r2SCAN gives CaHg2 (P6/mmm) a volume of 26 Å³ per atom.

r2SCAN predicts that wurtzite zinc sulfide (#186) (-2% [0001] uniaxial strain) has a computed smallest direct gap of 2.885 eV. In experiments on unstrained ZnS (2H, P63mc), the band gap is 3.91 eV (2 K, gap at Gamma).

PET-OMAD-S (machine-learned potential) predicts that rock-salt CsH (Fm-3m) (remark: without LO-TO splitting) has a top optical phonon of 388 cm⁻¹.

PET-OMat-S (machine-learned potential) predicts that zinc-blende AlAs (F-43m) (-1% uniaxial strain along [111]) has a volume of 23 Å³ per atom. In the lab, unstrained AlAs (F-43m) shows a volume of 22.67 Å³/atom (diffraction).

PBEsol gives hexagonal lithium phosphide (#194) a hole mass (harmonic mean over directions) of 0.650 m_e, a shear modulus (Hill average) of 35.46 GPa, a Young's modulus (Hill average) of 82.54 GPa, an elastic constant C11 of 101.9 GPa and an elastic constant C12 of 22.07 GPa.

PET-MAD-S 1.6 (machine-learned potential) predicts that Ta3VC2 (P3m1) has a lowest optical phonon at the zone centre (negative if imaginary) of 54.14 cm⁻¹.

PBEsol gives CdInGaTe4 (I-4) an energy of formation of -0.3 eV per atom.

PBE predicts that delta-titanium hydride (#225) has a density of states within about 0.2 eV of the Fermi level of 0.565 states/eV per atom, a mean Fermi velocity of 1.935 10⁵ m/s, a Drude plasma energy (mean over directions) of 2.954 eV and a resistivity times mean free path, ρλ (mean over directions) of 10.61 10⁻¹⁶ Ω m².

r2SCAN predicts that germanium (external pressure of 2 GPa) has a computed smallest direct gap of 0.598 eV.

PBE gives ordered Si₀.₅Ge₀.₅ (#166) a computed smallest direct gap of 0.398 eV.

GW (G0W0@PBE) predicts that potassium telluride (#225) (external pressure of 3 GPa) has a computed band gap of 4.1 eV.

LDA predicts that C₃Si₅ (#115) has a density of states within about 0.2 eV of the Fermi level of 0.206 states/eV per atom.

PBE+D3 gives CsO3Br (R3m) a volume of 22 Å³ per atom.

PBEsol predicts that L12 ScPt₃ (#221) has a lattice constant a of 3.953 Å, a density of 16.95 g/cm³, a mean distance to the nearest neighbour of 2.795 Å, a shortest distance from Pt to its first shell of neighbours of 2.795 Å and a longest distance from Pt to its first shell of neighbours of 2.795 Å. In the lab, ScPt3 (Pm-3m) shows a = 3.954 Å (diffraction).

PBEsol predicts that ordered TaGe₀.₅Si₁.₅ (#99) (in the W₂GeSi₃ lattice) has a resistivity times mean free path, ρλ (along c) of 14.91 10⁻¹⁶ Ω m².

PBEsol predicts that ScPd3 (Pm-3m) (on the lattice of TiPd3) has a lowest optical phonon at the zone centre (negative if imaginary) of 158.7 cm⁻¹.